Hf2MoN3 [P-6m2], neutral N interstitial, 48-atom cell by PBEsol -> DOS near E$_{F}$ (about ±0.4 eV) 0.383 states/eV per atom
CoSn$_{4}$ [I4$_{1}$/acd] by HSE06 -> DOS near E$_{F}$ (about ±0.4 eV) 0.306 states/eV per atom
Nb$_{3}$Mo$_{3}$PtAl [R3], neutral Pt-on-Nb antisite, calculated in a cell of 32 atoms by HSE06 -> DOS near E$_{F}$ (about ±0.4 eV) 0.751 states/eV per atom
spinel Mg$_{2}$VO$_{4}$, substitutional Ir on the Mg site, 1 out of 8 by HSE06 -> DOS near E$_{F}$ (about ±0.4 eV) 0.066 states/eV per atom, spin polarization P close to the Fermi level 100 %, total magnetization of the cell 5 μ_B, maximum spin magnetic moment on a single atom 1.267 μ_B
AgCuPS4 [I-4], Ge substituting for P, 1 in 5 by LDA -> DOS near E$_{F}$ (about ±0.4 eV) 0.605 states/eV per atom
VPt$_{12}$Pd$_{3}$ [P4/mmm], substitutional Fe on the Pt site (site 2 of 5), 8.33% Fe-doped by r2SCAN -> DOS near E$_{F}$ (about ±0.4 eV) 0.951 states/eV per atom, spin polarization P close to the Fermi level 3.31 %, total magnetization of the cell 6.885 μ_B, maximum spin magnetic moment on a single atom 3.586 μ_B
A15 Nb$_{3}$Au by optB88-vdW -> DOS near E$_{F}$ (about ±0.4 eV) 1.190 states/eV per atom
HfZr3Pd2 [P4mm], Pt substituting for Pd (next to 8 Zr), 1 in 8 by r2SCAN -> DOS near E$_{F}$ (about ±0.4 eV) 0.645 states/eV per atom
ZrAl$_{8}$B$_{18}$ [C2/m], near pair by HSE12+SOC -> DOS near E$_{F}$ (about ±0.4 eV) 0.109 states/eV per atom
CoNi$_{3}$Cu$_{4}$ [P4mm], neutral Ni-on-Co antisite, calculated in a cell of 32 atoms by r2SCAN -> DOS near E$_{F}$ (about ±0.4 eV) 0.689 states/eV per atom, spin polarization P close to the Fermi level -55.32 %, total magnetization of the cell 13.42 μ_B, maximum spin magnetic moment on a single atom 2.015 μ_B
La$_{2}$Ni$_{3}$AlGe$_{4}$ [C222] by r2SCAN -> DOS near E$_{F}$ (about ±0.4 eV) 0.407 states/eV per atom
Pt$_{7}$Pd [Fm-3m], substitutional Ag on the Pt site (next to 12 Pt), 1 out of 28 by LDA -> DOS near E$_{F}$ (about ±0.4 eV) 1.533 states/eV per atom
Sr$_{3}$Zn$_{2}$Sn$_{2}$ [Immm], neutral Sn self-interstitial, calculated in a cell of 35 atoms by MS0 -> DOS near E$_{F}$ (about ±0.4 eV) 0.443 states/eV per atom
Cr$_{23}$C$_{6}$ [Fm-3m], substitutional Zr on the Cr site (12-fold site), 1 out of 23 by PBEsol -> DOS near E$_{F}$ (about ±0.4 eV) 0.875 states/eV per atom
ZrRhPdAu [Pmmm], Ag substituting for Pd, 1 in 8 by PBEsol -> DOS near E$_{F}$ (about ±0.4 eV) 0.566 states/eV per atom
Hf$_{6}$IrPt [Pm-3] by r2SCAN -> DOS near E$_{F}$ (about ±0.4 eV) 1.018 states/eV per atom, Hf$_{3}$Pt–Hf$_{3}$Ir mixing energy (Pm-3n endmembers as reference) 3.359 meV per atom
La$_{4}$SbTe$_{7}$ [P-4m2], neutral La monovacancy (next to 9 Te), calculated in a cell of 24 atoms by LDA (remark: doubtful) -> DOS near E$_{F}$ (about ±0.4 eV) 0.395 states/eV per atom
Pd7Cu2 [P-31m], Zn substituting for Cu, 25% Zn by LDA (VWN) -> DOS near E$_{F}$ (about ±0.4 eV) 1.208 states/eV per atom
Pt$_{4}$NiCu$_{11}$ [Fmmm] by r2SCAN -> DOS near E$_{F}$ (about ±0.4 eV) 0.608 states/eV per atom
Ti2CuAl3 [P3m1], Au substituting for Cu, 1 in 4 by PBEsol -> DOS near E$_{F}$ (about ±0.4 eV) 0.694 states/eV per atom
Au$_{3}$Ag$_{5}$In$_{4}$ [P3m1], neutral In-on-Ag antisite (next to 12 Ag), calculated in a cell of 48 atoms by HSEsol -> DOS near E$_{F}$ (about ±0.4 eV) 0.273 states/eV per atom
UCu$_{2}$Si$_{2}$ [P4/nmm] by r2SCAN -> DOS near E$_{F}$ (about ±0.4 eV) 0.627 states/eV per atom, spin polarization P close to the Fermi level 52.24 %, maximum spin magnetic moment on a single atom 2.176 μ_B [experimental value: UCu2Si2 (I4/mmm): ordered moment 2 μB (for U, neutron powder diffraction)]
Ti$_{3}$CoS$_{6}$ [R-3], neutral Co-on-S antisite, calculated in a cell of 30 atoms by HSE06 (remark: doubtful: the cells may be in different spin or electronic states, so their differences needn't come from the stated change) -> DOS near E$_{F}$ (about ±0.4 eV) 0.227 states/eV per atom
Mg$_{5}$GaSn [P4/mmm], substitutional In on the Ga site, 1 out of 8 by LDA (remark: doubtful) -> DOS near E$_{F}$ (about ±0.4 eV) 0.284 states/eV per atom
PtSeTe [P3m1], neutral Se monovacancy (site 4 of 5), calculated in a cell of 45 atoms by r2SCAN -> DOS near E$_{F}$ (about ±0.4 eV) 0.348 states/eV per atom
Ag$_{2}$Cu$_{3}$ [P4$_{2}$/m], neutral Cu monovacancy (next to 4 Ag and 8 Cu), calculated in a cell of 30 atoms by vdW-DF2 -> DOS near E$_{F}$ (about ±0.4 eV) 0.278 states/eV per atom
Au$_{3}$Zn$_{7}$Cu [Cm] by BLYP -> DOS near E$_{F}$ (about ±0.4 eV) 0.218 states/eV per atom
HfCo$_{6}$Si$_{6}$ [P6/mmm], substitutional Fe on the Co site, 5.56% Fe-doped by v2-sregTM (remark: doubtful: the cells may differ in a second way, such as a distortion that only some of them made, so their differences needn't come from the stated change) -> DOS near E$_{F}$ (about ±0.4 eV) 0.514 states/eV per atom
ZrMo$_{3}$S$_{7}$Cl [P1], far configuration by r2SCAN+D3(BJ) -> DOS near E$_{F}$ (about ±0.4 eV) 0.338 states/eV per atom, pair interaction energy (negative = attractive) 1.673 eV
InGa$_{5}$N$_{5}$Sb [P3m1], neutral F at an interstitial site, calculated in a cell of 36 atoms by SOGGA -> DOS near E$_{F}$ (about ±0.4 eV) 0.098 states/eV per atom
WP2 [C2/m], Sb substituting for P (6-fold site), 1 in 24 by r2SCAN+rVV10 -> DOS near E$_{F}$ (about ±0.4 eV) 0.310 states/eV per atom
LaFeRuGe$_{2}$ [I-4m2], neutral Ru monovacancy, calculated in a cell of 25 atoms by HSE06 -> DOS near E$_{F}$ (about ±0.4 eV) 0.367 states/eV per atom, spin polarization P close to the Fermi level 8.82 %, total magnetization of the cell 10.34 μ_B, maximum spin magnetic moment on a single atom 2.922 μ_B